Simulation summary

Compound; Symmetry; experiment; Functional; Result
SrB2Se6; Cmc2_1; -; r²SCAN and r²SCAN+rVV10; "n (E ∥ a) 2.594; refractive index for polarisation parallel to the b-axis 2.317; n_c 2.205"
CaWON2; P1; -; r²SCAN; "refractive index for light polarized at θ = 76° from z and φ = −92° from x 2.817; refractive index for light polarized at θ = 27° from z and φ = 27° from x 2.941; refractive index for light polarized at θ = 68° from z and φ = 172° from x 3.127"
Ba2OS; Pmn2_1; -; r²SCAN and r²SCAN+rVV10; "n (E ∥ a) 2.060; refractive index for polarisation parallel to the b-axis 2.072; n_c 2.070"
ZnN2H4Te; P2_1; -; r²SCAN; "refractive index for light polarized at θ = 1° from z and φ = 0° from x 1.919; refractive index for polarisation parallel to the b-axis 2.192; refractive index for light polarized at θ = 89° from z and φ = 180° from x 2.278"
Ga3AsSe3; Cm; -; r²SCAN and r²SCAN+rVV10; "refractive index for light polarized at θ = 48° from z and φ = 0° from x 2.790; refractive index for light polarized at θ = 42° from z and φ = 180° from x 2.815; refractive index for polarisation parallel to the b-axis 2.851"
Na(N2H4)2(BH4); Cc; -; r²SCAN; "refractive index for light polarized at θ = 23° from z and φ = 180° from x 1.524; refractive index for polarisation parallel to the b-axis 1.528; refractive index for light polarized at θ = 67° from z and φ = 0° from x 1.542"
Mg4Se3S; Pmn2_1; -; r²SCAN; "n (E ∥ a) 2.024; refractive index for polarisation parallel to the b-axis 2.023; n_c 2.048"
Sb6O5F8; P1; -; r²SCAN; "refractive index for light polarized at θ = 83° from z and φ = −90° from x 1.762; refractive index for light polarized at θ = 9° from z and φ = 54° from x 1.796; refractive index for light polarized at θ = 85° from z and φ = 179° from x 1.936"
MgInGaSe4; I-4; -; r²SCAN and r²SCAN+rVV10; "ordinary refractive index 2.390; n_c 2.441"
MgHg2Te3; Cmc21; -; r²SCAN and r²SCAN+rVV10; "n (E ∥ a) 2.938; refractive index for polarisation parallel to the b-axis 2.961; n_c 2.982"
BaSrY4O8; Pmc2_1; -; r²SCAN; "n (E ∥ a) 2.002; refractive index for polarisation parallel to the b-axis 1.979; n_c 1.964"
NaSrP; P-62m; -; r²SCAN; "ordinary refractive index 2.593; n_c 2.582"
ZnGa2SeS3; P1; -; r²SCAN; "refractive index for light polarized at θ = 89° from z and φ = −132° from x 2.396; refractive index for light polarized at θ = 73° from z and φ = −42° from x 2.403; refractive index for light polarized at θ = 17° from z and φ = 136° from x 2.427"
MgCO3; P321; "MgCO3 (R-3c): refractive index 1.7 (powder, at 589 nm, in the basal plane, grain immersion in white light); MgCO3 (trigonal, R-3c): refractive index 1.515 (at 589 nm, along c, 298 K)"; r²SCAN; "ordinary refractive index 1.685; n_c 1.508"
CdGaAsS; R3m; -; r²SCAN; "ordinary refractive index 2.957; n_c 2.798"
Rb2PbO3; Cmc2_1; -; r²SCAN; "n (E ∥ a) 1.759; refractive index for polarisation parallel to the b-axis 1.815; n_c 1.989"
LiBrO4·3H2O; P6_3mc; -; r²SCAN and r²SCAN+rVV10; "ordinary refractive index 1.585; n_c 1.532"
La2NTeF; I-4m2; -; r²SCAN; "ordinary refractive index 2.685; n_c 2.549"
Na3Sr3GaP4; P6_3mc; -; r²SCAN and r²SCAN+rVV10; "ordinary refractive index 2.539; n_c 2.649"
Cu2MgSiSe4; Pmn21; -; r²SCAN; "n (E ∥ a) 2.587; refractive index for polarisation parallel to the b-axis 2.684; n_c 2.690"
Al2CS; P-4m2; -; r²SCAN; "ordinary refractive index 2.486; n_c 2.537"
SrZnOS; P6_3mc; -; r²SCAN; "ordinary refractive index 2.152; n_c 1.975"
Pb4ZrTi3O12; I4mm; -; r²SCAN; "ordinary refractive index 2.456; n_c 2.389"
AgGaP2S6; C2; -; r²SCAN; "refractive index for light polarized at θ = 1° from z and φ = 0° from x 2.126; n (E ∥ a) 2.755; refractive index for polarisation parallel to the b-axis 2.756"